CaAu$_{11}$Ge (#12) was studied in DFT (r2SCAN), where its computed band gap equals 0.00 eV.

Within hybrid DFT (HSE06), Sr$_{2}$YbIrO$_{6}$ (#14) is found to have a computed band gap of 0.82 eV.

CaMgSnAs$_{2}$ (#36) was studied in hybrid DFT (HSE06), where its computed band gap equals 1.27 eV.

Within DFT (r2SCAN), Zr3InS (C2/m) is found to have a computed band gap of 0.00 eV.

Na$_{2}$AsTe$_{2}$ (#19) was studied in hybrid DFT (HSE06), where its computed band gap equals 1.72 eV.

AgNiPdF$_{6}$ (#102) was studied in hybrid DFT (HSE06), where its computed band gap equals 0.87 eV.

Experimentally, Ga2Te2Se (defect zincblende with ordered vacancy planes, F-43m) has a band gap of 1.22 eV (optical transmission and reflectance). Within r²SCAN+rVV10, Ga2Te2Se (Cc) is found to have a computed band gap of 0.74 eV.

Within DFT (r2SCAN), TaMnNi (#74) is found to have a computed band gap of 0.00 eV.